Calculated properties

CuAsTe in Pnma, no. 62, compare: mixture; RPBE; RPBE equilibrium volume 26.46 Å³/atom; ΔEf (RPBE) -0.026 eV atom⁻¹
LiLaAg₁₅Ga₈Al₇Se₃₂ in P2, no. 3, compare: mixture; RPBE; RPBE equilibrium volume 26.95 Å³/atom; ΔEf (RPBE) -0.571 eV atom⁻¹
MnP-type PdSn, compare: mixture; RPBE; RPBE equilibrium volume 20.53 Å³/atom; ΔEf (RPBE) -0.487 eV atom⁻¹; vs measured: volume 18.74 Å³/atom (diffraction)
Hf₃TaMo₄C₈ in P6₃/mmc, no. 194, compare: mixture; RPBE; RPBE equilibrium volume 11.29 Å³/atom; ΔEf (RPBE) -0.420 eV atom⁻¹